Simulation summary

La2ScAlO6 (P4/mmm) | PBEsol (remark: doubtful) | hole effective mass (harmonic mean over directions) 0.997 m_e
Sr2ZrTiO6 (Pmm2), at 6 GPa | WC (remark: doubtful) | hole effective mass (harmonic mean over directions) 1.293 m_e
α-N4Si3, -1% [11-20] uniaxial strain | GFN1-xTB (tight binding) (remark: doubtful) | hole effective mass (harmonic mean over directions) 2.482 m_e
La3O6Y (#156), +1% (0001) biaxial strain | PBE (remark: doubtful) | hole effective mass (harmonic mean over directions) 3.215 m_e
Ga2InP3 (#156), -2.25% (0001) biaxial strain | PBEsol | hole effective mass (harmonic mean over directions) 0.220 m_e
HfGeSi2O8 (Imm2) | AM05 | hole effective mass (harmonic mean over directions) 1.567 m_e
Al2BGaN4 (#156) | SCAN | hole effective mass (harmonic mean over directions) 0.651 m_e
In2Ga4Se3S3, sheet | r2SCAN+D3(BJ) | hole effective mass (harmonic mean over directions) 2.547 m_e
ordered Sn0.5Si0.5O2 (#5), -1.5% [010] uniaxial strain | PBEsol (remark: doubtful) | hole effective mass (harmonic mean over directions) 6.223 m_e
KBiF4 (Cmmm) | RPBE (remark: doubtful) | hole effective mass (harmonic mean over directions) 3.106 m_e
open-framework Si (Si24) (Cmcm), -3% biaxial strain in the (100) plane | GFN1-xTB (tight binding) (remark: doubtful: the gap is so narrow that the bands may be inverted) | hole effective mass (harmonic mean over directions) 0.445 m_e; vs expt.: unstrained Si (phase not stated): hole mass 0.16 m_e (smallest effective mass)
CaHfO6Sc2 (#148), under 3 GPa pressure | r2SCAN+rVV10 | hole effective mass (harmonic mean over directions) 3.191 m_e
CuAu-ordered GaP0.5As0.5 | revTPSS | hole effective mass (harmonic mean over directions) 0.157 m_e
NbO4Sc (#115), fixed AlNbO4 cell | r2SCAN | hole effective mass (harmonic mean over directions) 1.152 m_e
Ga3InS2Se2 (#156), +2.4% (10-10) biaxial strain | PBE+D3(BJ) | hole effective mass (harmonic mean over directions) 0.293 m_e | elastic strain energy 4.894 meV atom⁻¹ | mean in-plane stress (negative in compression) 1.400 GPa
CdGa2S4 (#227) | PBEsol | hole effective mass (harmonic mean over directions) 0.664 m_e; vs expt.: CdGa2S4 (I-4): hole mass 0.59 m_e (single crystal, 10 K, analysis of measured exciton spectra)
K3O8Ta (#121), +0.75% (001) biaxial strain | PBEsol (remark: doubtful: two programs disagree under PBEsol) | hole effective mass (harmonic mean over directions) 3.552 m_e
NbO5Ta (#10), +1.5% [001]/[010] shear strain | r2SCAN | hole effective mass (harmonic mean over directions) 1.727 m_e | elastic strain energy 0.198 meV atom⁻¹ | shear stress component 0.645 GPa
Cs2LaTe6YZn2 (#12), +2% [001] uniaxial strain | PBE | hole effective mass (harmonic mean over directions) 0.428 m_e | elastic strain energy 2.137 meV atom⁻¹ | uniaxial stress (tension positive) 0.883 GPa
ordered Sn0.5Ge0.5O2 (#88) | revTPSS (remark: doubtful) | hole effective mass (harmonic mean over directions) 5.991 m_e
4H-SiC (P63mc), +1% uniaxial strain along [0001] | PBE | hole effective mass (harmonic mean over directions) 0.694 m_e | elastic strain energy 1.687 meV atom⁻¹ | uniaxial stress (tension positive) 5.121 GPa; vs expt.: unstrained SiC (4H, P63mc): hole mass 1 m_e (density-of-states)
GeHf5N8 (#6) | PBE (remark: doubtful) | hole effective mass (harmonic mean over directions) 1.999 m_e
Cu2InO4Sc (#164), +1% [1-100] uniaxial strain | PBE (remark: doubtful) | hole effective mass (harmonic mean over directions) 2.813 m_e
InSbSe2Te (#160) | r2SCAN+rVV10 | hole effective mass (harmonic mean over directions) 0.471 m_e